DFT results

Calculations on Tl2Mg2(SO4)3 in P213 with DFT-HSE06 yield a theoretical band gap Eg of 6.3 eV.
With evGW0, we obtain for Ca2BaTe3 in P-3m1 a theoretical band gap Eg of 3.1 eV.
With DD-r²SCANH with spin-orbit coupling, we obtain for NaRb2SbSe2S2 in Fmm2 a theoretical band gap Eg of 3.6 eV.
With G0W0 with spin-orbit coupling, we obtain for MoSiN4 in R3m a theoretical band gap Eg of 2.4 eV.
With an optimally tuned hybrid, we obtain for SiS2 in I213 a theoretical band gap Eg of 5.3 eV.
With HSE06+D3, we obtain for In2GeSiSe2 in R3m a theoretical band gap Eg of 1.2 eV.
With DFT-HSE06, we obtain for ThCeBa2As4 in Imma a theoretical band gap Eg of 0.7 eV.
Calculations on α-NaFeO2-type BiKSe2 with DFT-HSE06 yield a theoretical band gap Eg of 1.8 eV. In the lab, it shows a band gap of 1.09 eV (powder, diffuse reflectance).